Computed values

Crystal & Symmetry & Case & Theory & Remark & Result & experiment \\
\hline
Ta$_3$AlC$_2$ MAX phase & - & Sc incorporated on the Ta sublattice (Sc$_{Ta}$) (3-fold site), 1 out of 24 & DFT-HSE06 & - & density of states within about 0.4 eV of the Fermi level 0.199 states/eV per atom & - \\
TiSe & Pnma & - & DFT-r2SCAN & - & volume 17.5 Å³/atom & volume 17.56 Å³/atom (diffraction) \\
ordered Ga$_{0.75}$Al$_{0.25}$P$_{0.625}$Sb$_{0.375}$ & R3m, No. 160 & neutral Ga on the Al site (Ga$_{Al}$) (site 2 of 2), 48-atom cell, chemical potentials of the pure elements & optB88-vdW & doubtful: it includes the strain energy of another functional's geometry & formation energy 0.39 eV & - \\
HfWN2 & P-6 & - & DFT-HSE06 & - & calculated band gap 0.00 eV & - \\
gallium monochloride & C2/m, No. 12 & free-standing 2D crystal, layer count 1 & DFT (LDA) & - & electron affinity 4.24 eV & - \\
Sn$_3$Ge$_2$Si$_7$ & Cm, No. 8 & As incorporated on the Ge sublattice (As$_{Ge}$) (next to 4 Si), 1 out of 6 & DFT-r2SCAN & - & density of states within about 0.4 eV of the Fermi level 0.186 states/eV per atom & - \\
GaSF & Pnnm & sheet, 1 layer & HISS & - & ionization energy 9.86 eV & - \\
CrB-type scandium monosilicide & - & - & DFT-r2SCAN & - & density of states within about 0.4 eV of the Fermi level 0.486 states/eV per atom & - \\